Computed values

Formula  Space group  System  Functional  Remark  Result  experiment
Y2Sc3AlN6  Cm  neutral N vacancy (V_N) (next to 1 Sc and 4 Y), 36-atom simulation cell, with respect to the elemental phases  DFT (PBE)  doubtful: it includes the strain energy of another functional's geometry  defect formation energy 2.9 eV  -
PdSeS  P2_1/c  (010) slab, 8.5 Å thick film  DFT (PBE)  doubtful: it includes the strain energy of another functional's geometry  surface energy 0.5 J/m2  -
orthorhombic GeSe  -  freestanding sheet, 2L  rev-vdW-DF2  -  electron affinity 3.7 eV  GeSe (Pnma): electron affinity = 4.27 eV (ionisation energy less the band gap)
CuSn4  Ccce  (110) slab, 11.3 Å thick film  DFT (r2SCAN)  -  calculated band gap 0.0 eV  -
zincblende TaC  -  (110) slab, 3.4 Å thick film  rev-vdW-DF2  doubtful: it includes the strain energy of another functional's geometry  surface energy 2.6 J/m2  TaC (phase not stated): mean surface energy = 1.29 J/m² (1373 K)
TaNbO5  Pm  neutral O vacancy (next to 1 Nb and 1 Ta), under +2.4% of biaxial strain in the (001) plane (on the ordered crystal's own axes), 28-atom cell  rev-vdW-DF2  -  calculated widest gap near the Fermi level 1.446 eV; calculated gap between filled and empty levels 0.141 eV  -
WMoVS6  Cm  sheet, 1 layer  rev-vdW-DF2  -  cleavage energy 0.4 J/m2  -
ZrNbN2  P3m1  neutral Nb-on-Zr antisite (Nb_Zr), 36-atom simulation cell, with respect to the elemental phases  PET-OMat-S (machine-learned potential)  -  defect formation energy 1.4 eV  -
TaRuNiAl  P4mm  -  DFT (PBEsol)  -  elastic Debye temperature 335.2 K  -
TiMoSi2  Pmn2_1  (100) slab, 3.9 Å thick film  WC  -  density of states within about 0.2 eV of the Fermi level 0.829 states/eV per atom  -
GaAlP2  R3m  (11-20) slab, 5.8 Å thick film  LAK  -  ionization energy 5.9 eV  -
Co3NiFe8  Pm-3m  Ge incorporated on the Fe sublattice (Ge_Fe), site fraction 1/16  DFT (PBEsol)  -  density of states within about 0.4 eV of the Fermi level 0.887 states/eV per atom; spin polarisation near the Fermi level -45.02 %; net spin moment of the cell 49.73 μB; largest spin moment on one atom 2.676 μB  -
IrCoGeSi  P2_1  -  DFT (PBEsol)  -  volume 13 Å³/atom  -
Ag2In  R-3m  (11-20) slab, 4.7 Å thick film  DFT (PBE)  -  work function 4.3 eV  -
vacancy-ordered double perovskite Cs2SnCl6  -  (111) slab, 11.9 Å thick film  HSE06@PBE  -  electron affinity 3.6 eV  -
Si6C5Ge  Pmm2  -  PBEsol+D3  -  density of states within about 0.4 eV of the Fermi level 0.082 states/eV per atom  -
Cd2Zn2S3Se  P3m1  neutral S vacancy (V_S) (site 2 of 3), 32-atom simulation cell, with respect to the elemental phases  DFT (PBEsol)  -  defect formation energy 2.5 eV  -
Ni  Fm-3m  -  DFT (PBEsol)  -  density of states within about 0.4 eV of the Fermi level 1.477 states/eV per atom; spin polarisation near the Fermi level -71.06 %; largest spin moment on one atom 0.708 μB  ordered moment = 0.6 μB (for Ni, reduced to saturation at 0 K)
VIr3  Pm-3m  -  DFT (r2SCAN)  -  energy of formation -0.5 eV/atom  -
WMoSSe3  Cm  freestanding sheet, 1 monolayer  optB88-vdW  doubtful  electron affinity 4.0 eV  -
In2AlP3  I-4m2  Ru incorporated on the In sublattice (Ru_In), site fraction 1/10  DFT (PBEsol)  -  lattice constant a 4.002 Å; lattice constant c 17.28 Å; mean distance from the doped site to its 4 nearest neighbours 2.264 Å; change in volume per atom -2.246 %  -
Bi3SbTe6  -  Sn incorporated on the Bi sublattice (Sn_Bi) (site 2 of 3) in a sheet, site fraction 1/6  DFT (r2SCAN)  doubtful  work function 5.1 eV  -
HfNbC2  R-3m  (11-20) slab, 8.0 Å thick film  DFT (PBE)  -  mean distance to the nearest neighbour 2.174 Å; distance between the film's outermost nuclei 6.362 Å; shortest distance between two atoms 2.086 Å  -
LiCu2P2  I4/mmm  S incorporated on the P sublattice (S_P), 25% S substitution  DFT (PBEsol)  -  density of states within about 0.4 eV of the Fermi level 0.214 states/eV per atom  -